VTe2 (vanadium ditelluride) (#205) by DFT (PBEsol) → largest spin moment on one atom 2.386 μB
rhombohedral Cr2Se3 (R-3), +1.2% biaxial strain in the (0001) plane by WC → largest spin moment on one atom 3.306 μB; vs measured: unstrained Cr2Se3 (R-3): ordered moment 2.6 μB (for Cr, 6.5 K, quoted from the magnetic structure study of Adachi et al.)
Lu3CrO6 (#36) by PBE+U → largest spin moment on one atom 2.910 μB
MnFeB8 (P2/m) by DFT (r2SCAN) → largest spin moment on one atom 0.673 μB